Relaxed structures from a DFT study of Li on Ge's site in GeO2 (P3121)

They can include metastable forms and reference structures, such as a clean host or a free molecule. Learned potentials proposed many of the starting structures, and made any amorphous part.

A periodic cell (Ge23LiO48, charge -1), relaxed in r2SCAN with forces of up to 0.47 eV/Å left:
72
Lattice="-4.9875 -8.6387 0 -9.9751 0 0 0 0 -11.3487" pbc="T T T"
Ge -8.568 -6.248 -11.311
O -4.297 -4.245 -11.18
Ge -6.319 -2.18 -11.075
O -9.179 -4.666 -10.855
O -1.815 -0.371 -10.823
O -7.271 -0.835 -10.231
O -8.805 -7.313 -9.921
O -4.106 -6.377 -9.892
O -11.212 -2.988 -9.936
O -6.251 -3.315 -9.769
Ge -5.045 -4.684 -9.538
O -8.451 -1.377 -9.47
Ge -10.148 -4.299 -9.409
Ge -2.8 -0.014 -9.399
Li -13.291 -7.906 -9.007
O -3.832 -1.365 -8.955
O -11.124 -5.64 -8.879
O -6.407 -5.628 -8.807
O -4.061 -4.109 -8.149
O -9.08 -3.776 -8.11
O -6.708 -8.341 -8.031
O -11.888 -8.243 -7.848
Ge -8.328 -2.209 -7.817
Ge -3.569 -2.516 -7.632
Ge -11.061 -6.804 -7.514
Ge -6.105 -6.755 -7.51
O -1.86 -2.636 -7.202
O -4.399 -6.975 -7.105
O -6.766 -2.538 -7.122
O -9.342 -6.975 -7.049
O -9.353 -1.46 -6.54
O -11.838 -5.916 -6.139
O -4.288 -1.858 -6.143
O -6.838 -6.165 -6.023
Ge -10.951 -1.89 -5.878
Ge -13.497 -6.295 -5.715
Ge -5.984 -1.902 -5.683
Ge -8.535 -6.361 -5.62
O -9.089 -4.759 -5.153
O -4.233 -4.772 -5.173
O -1.713 -0.432 -5.195
O -6.491 -0.342 -5.056
O -11.095 -2.946 -4.457
O -6.323 -3.036 -4.364
O -13.703 -7.392 -4.334
O -8.752 -7.422 -4.226
Ge -10.217 -4.345 -3.877
Ge -5.307 -4.369 -3.841
Ge -2.71 -0.121 -3.761
Ge -7.635 -0.014 -3.757
O -8.635 -1.403 -3.353
O -11.28 -5.655 -3.344
O -6.363 -5.671 -3.289
O -3.845 -1.333 -3.184
O -6.642 -8.335 -2.398
O -9.348 -3.962 -2.388
O -4.385 -3.918 -2.409
O -11.735 -8.227 -2.287
Ge -6.09 -6.737 -1.907
Ge -11.059 -6.648 -1.895
Ge -8.674 -2.414 -1.902
Ge -3.895 -2.364 -1.73
O -4.384 -6.83 -1.459
O -9.398 -6.909 -1.38
O -2.218 -2.65 -1.275
O -7.105 -2.772 -1.206
O -9.628 -1.593 -0.683
O -6.884 -6.098 -0.46
O -11.886 -5.94 -0.502
O -4.826 -1.523 -0.462
Ge -3.639 -5.861 -0.17
Ge -1.229 -1.943 -0.006

A periodic cell (Ge23LiO48, charge -2, atomic moments summing to 0.8 μB), relaxed in r2SCAN with forces of up to 0.50 eV/Å left:
72
Lattice="-4.9875 -8.6387 0 -9.9751 0 0 0 0 -11.3487" pbc="T T T"
Ge -11.042 -2.026 -11.269
Ge -6.133 -1.72 -11.264
Ge -3.698 -6.239 -11.243
O -4.305 -4.561 -10.993
O -1.711 -0.44 -10.861
O -9.226 -4.703 -10.825
O -6.686 -0.152 -10.757
O -8.729 -7.334 -9.984
O -11.388 -3.183 -9.984
O -6.278 -2.883 -9.928
O -4.117 -7.089 -9.844
Ge -5.264 -4.266 -9.551
Ge -2.701 -0.015 -9.474
Li -13.181 -8.617 -9.404
Ge -10.25 -4.414 -9.402
O -9.107 -1.544 -9.08
O -11.259 -5.798 -9.019
O -6.405 -5.488 -8.951
O -3.737 -1.342 -8.975
O -11.705 -8.494 -8.172
O -6.719 -8.228 -8.072
O -4.248 -3.967 -8.115
O -9.306 -4.1 -7.953
Ge -11.119 -6.923 -7.665
Ge -6.075 -6.642 -7.661
Ge -8.702 -2.424 -7.695
Ge -3.624 -2.415 -7.583
O -9.426 -7.028 -7.121
O -4.447 -6.95 -7.076
O -7.027 -2.705 -7.109
O -1.97 -2.669 -7.036
O -11.893 -6.163 -6.239
O -6.931 -6.048 -6.214
O -4.501 -1.722 -6.215
O -9.399 -1.807 -6.145
Ge -8.61 -6.288 -5.752
Ge -6.194 -1.955 -5.774
Ge -13.563 -6.279 -5.701
Ge -11.064 -1.987 -5.661
O -9.229 -4.743 -5.171
O -4.178 -4.691 -5.21
O -6.751 -0.372 -5.203
O -1.733 -0.417 -5.183
O -13.775 -7.325 -4.288
O -8.775 -7.334 -4.327
O -11.261 -3.04 -4.251
O -6.284 -2.98 -4.324
Ge -10.215 -4.371 -3.76
Ge -5.211 -4.277 -3.827
Ge -7.747 -0.015 -3.782
Ge -2.745 -0.004 -3.795
O -11.282 -5.683 -3.274
O -6.263 -5.603 -3.333
O -8.774 -1.357 -3.294
O -3.76 -1.336 -3.272
O -11.761 -8.277 -2.355
O -6.722 -8.22 -2.412
O -9.174 -3.977 -2.383
O -4.212 -3.916 -2.427
Ge -6.059 -6.659 -1.929
Ge -8.554 -2.402 -1.874
Ge -11.174 -6.698 -1.816
Ge -3.601 -2.371 -1.833
O -9.472 -6.918 -1.405
O -4.395 -6.856 -1.445
O -1.92 -2.618 -1.372
O -6.884 -2.525 -1.351
O -11.994 -5.954 -0.467
O -6.942 -5.991 -0.547
O -9.413 -1.735 -0.5
O -4.435 -1.629 -0.481
Ge -8.6 -6.252 -0.021

A periodic cell (Ge23LiO48, charge -1, net moment 2 μB), relaxed in DD-RSH-CAM with forces of up to 0.13 eV/Å left:
72
Lattice="-4.9875 -8.6387 0 -9.9751 0 0 0 0 -11.3487" pbc="T T T"
Ge -3.726 -6.255 -11.29
Ge -11.097 -2.071 -11.311
O -4.333 -4.643 -10.93
O -6.727 -0.415 -10.902
O -9.23 -4.827 -10.765
O -1.709 -0.549 -10.807
O -8.663 -7.419 -10.087
O -13.972 -7.194 -9.965
O -11.212 -3.154 -9.983
O -6.233 -2.971 -10.002
Ge -5.227 -4.295 -9.513
Ge -2.66 -0.014 -9.485
Ge -10.238 -4.46 -9.414
Li -12.879 -8.427 -9.336
O -11.201 -5.746 -8.883
O -6.279 -5.503 -8.902
O -8.949 -1.375 -8.879
O -3.668 -1.285 -8.937
O -6.697 -8.149 -8.152
O -4.252 -3.843 -8.164
O -9.232 -3.973 -8.09
O -11.704 -8.402 -7.976
Ge -11.137 -6.907 -7.566
Ge -6.096 -6.632 -7.618
Ge -3.653 -2.348 -7.595
Ge -8.666 -2.468 -7.518
O -9.472 -6.917 -7.045
O -4.519 -6.878 -7.021
O -7.058 -2.649 -6.996
O -2.06 -2.595 -7
O -6.995 -6.063 -6.255
O -4.544 -1.724 -6.266
O -11.951 -6.103 -6.226
O -9.54 -1.782 -6.216
Ge -13.561 -6.298 -5.707
Ge -8.609 -6.293 -5.725
Ge -1.174 -1.995 -5.662
Ge -6.156 -1.93 -5.723
O -4.186 -4.783 -5.151
O -9.221 -4.794 -5.137
O -6.738 -0.467 -5.061
O -1.743 -0.478 -5.121
O -13.72 -7.37 -4.359
O -8.688 -7.346 -4.356
O -6.189 -3.026 -4.389
O -11.206 -3.07 -4.325
Ge -12.732 -8.629 -3.757
Ge -7.695 -8.615 -3.79
Ge -10.206 -4.364 -3.801
Ge -5.194 -4.308 -3.848
O -6.228 -5.558 -3.293
O -11.228 -5.609 -3.229
O -8.747 -1.274 -3.207
O -3.673 -1.273 -3.225
O -6.718 -8.137 -2.465
O -9.214 -3.891 -2.475
O -4.232 -3.844 -2.5
O -11.793 -8.158 -2.397
Ge -6.109 -6.618 -1.941
Ge -8.633 -2.388 -1.904
Ge -3.595 -2.376 -1.908
Ge -11.202 -6.639 -1.845
O -4.501 -6.783 -1.425
O -7.005 -2.563 -1.382
O -9.575 -6.888 -1.348
O -2 -2.631 -1.335
O -7.05 -6.023 -0.628
O -4.492 -1.752 -0.58
O -12.074 -5.996 -0.532
O -9.485 -1.865 -0.515
Ge -8.632 -6.305 -0.038
Ge -6.097 -1.99 -0.044

A periodic cell (Ge23LiO48, net moment 3 μB), relaxed in DD-RSH-CAM with forces of up to 0.13 eV/Å left:
72
Lattice="-4.9875 -8.6387 0 -9.9751 0 0 0 0 -11.3487" pbc="T T T"
Ge -11.092 -2.046 -11.307
O -6.697 -0.419 -10.96
O -9.264 -4.832 -10.775
O -4.263 -4.671 -10.815
O -1.682 -0.518 -10.781
O -8.677 -7.414 -10.065
O -13.87 -7.308 -10.121
O -11.221 -3.135 -9.986
O -6.25 -2.986 -10.034
Ge -5.253 -4.264 -9.454
Ge -2.668 -0.009 -9.467
Li -12.714 -8.637 -9.356
Ge -10.26 -4.448 -9.418
O -11.24 -5.726 -8.885
O -6.236 -5.558 -8.925
O -3.672 -1.284 -8.928
O -8.948 -1.373 -8.845
O -6.693 -8.146 -8.139
O -9.231 -3.967 -8.112
O -4.279 -3.819 -8.121
O -11.694 -8.368 -7.977
Ge -11.127 -6.876 -7.554
Ge -6.122 -6.631 -7.574
Ge -3.648 -2.325 -7.569
Ge -8.672 -2.482 -7.488
O -9.46 -6.88 -7.054
O -4.501 -6.829 -7.067
O -7.051 -2.65 -6.992
O -2.053 -2.59 -6.998
O -11.946 -6.093 -6.212
O -6.997 -6.046 -6.22
O -9.534 -1.795 -6.18
O -4.543 -1.705 -6.245
Ge -13.562 -6.288 -5.712
Ge -8.623 -6.275 -5.706
Ge -6.151 -1.938 -5.705
Ge -1.18 -1.988 -5.65
O -9.219 -4.765 -5.136
O -4.196 -4.78 -5.147
O -6.755 -0.471 -5.076
O -1.761 -0.464 -5.136
O -13.741 -7.37 -4.377
O -6.18 -3.022 -4.364
O -8.71 -7.337 -4.346
O -11.228 -3.055 -4.307
Ge -12.753 -8.634 -3.78
Ge -7.721 -8.621 -3.804
Ge -10.207 -4.338 -3.802
Ge -5.189 -4.308 -3.834
O -11.211 -5.611 -3.255
O -6.226 -5.558 -3.28
O -8.771 -1.266 -3.208
O -3.689 -1.289 -3.242
O -6.748 -8.152 -2.468
O -9.23 -3.883 -2.46
O -4.219 -3.875 -2.47
O -11.815 -8.155 -2.416
Ge -11.151 -6.662 -1.901
Ge -6.168 -6.631 -1.948
Ge -8.646 -2.376 -1.905
Ge -3.574 -2.383 -1.925
O -4.556 -6.841 -1.389
O -7.012 -2.572 -1.403
O -9.552 -6.921 -1.347
O -1.983 -2.616 -1.337
O -12.036 -5.982 -0.585
O -7.052 -6.027 -0.605
O -4.47 -1.79 -0.577
O -9.475 -1.828 -0.503
Ge -3.684 -6.146 -0.098
Ge -6.085 -2.01 -0.085
Ge -8.642 -6.307 -0.022

A periodic cell (Ge23LiO48, charge +1), relaxed in DD-RSH-CAM with forces of up to 0.16 eV/Å left:
72
Lattice="-4.9875 -8.6387 0 -9.9751 0 0 0 0 -11.3487" pbc="T T T"
Ge -11.09 -2.022 -11.33
O -6.669 -0.432 -10.943
O -9.259 -4.829 -10.806
O -4.256 -4.665 -10.811
O -1.679 -0.501 -10.782
O -8.696 -7.414 -10.054
O -13.852 -7.282 -10.128
O -11.221 -3.109 -10
O -6.244 -2.982 -10.035
Ge -10.234 -4.402 -9.471
Ge -5.253 -4.266 -9.456
Li -7.8 -0.004 -9.481
Ge -2.676 -0.013 -9.472
O -11.229 -5.694 -8.91
O -6.233 -5.564 -8.931
O -3.706 -1.263 -8.91
O -8.907 -1.367 -8.813
O -6.695 -8.16 -8.143
O -9.243 -3.988 -8.116
O -4.282 -3.828 -8.117
O -11.66 -8.243 -7.986
Ge -6.114 -6.645 -7.596
Ge -3.654 -2.332 -7.568
Ge -11.062 -6.644 -7.491
Ge -8.683 -2.515 -7.464
O -4.488 -6.854 -7.072
O -9.442 -6.871 -7.022
O -7.048 -2.62 -7.003
O -2.061 -2.604 -6.996
O -4.567 -1.689 -6.263
O -11.998 -6.096 -6.179
O -6.967 -6.049 -6.226
O -9.547 -1.8 -6.183
Ge -8.567 -6.269 -5.66
Ge -3.657 -6.29 -5.675
Ge -6.153 -1.961 -5.68
Ge -1.194 -1.994 -5.645
O -9.225 -4.772 -5.145
O -4.223 -4.772 -5.132
O -6.79 -0.47 -5.124
O -1.765 -0.468 -5.136
O -13.766 -7.38 -4.362
O -8.707 -7.353 -4.34
O -11.238 -3.069 -4.311
O -6.203 -3.026 -4.338
Ge -10.208 -4.338 -3.797
Ge -5.206 -4.306 -3.799
Ge -7.77 -0.004 -3.786
Ge -2.73 -0.002 -3.794
O -11.203 -5.629 -3.271
O -6.236 -5.572 -3.278
O -8.768 -1.279 -3.22
O -3.698 -1.304 -3.248
O -6.749 -8.17 -2.459
O -9.229 -3.89 -2.457
O -4.219 -3.884 -2.452
O -11.814 -8.169 -2.426
Ge -11.144 -6.676 -1.914
Ge -6.175 -6.647 -1.945
Ge -8.642 -2.381 -1.908
Ge -3.565 -2.387 -1.926
O -4.557 -6.845 -1.396
O -7.005 -2.579 -1.416
O -1.969 -2.612 -1.352
O -9.551 -6.94 -1.349
O -12.028 -5.993 -0.593
O -7.05 -6.042 -0.597
O -4.458 -1.794 -0.576
O -9.461 -1.822 -0.5
Ge -3.685 -6.125 -0.124
Ge -6.073 -2.031 -0.103
Ge -8.643 -6.321 -0.029
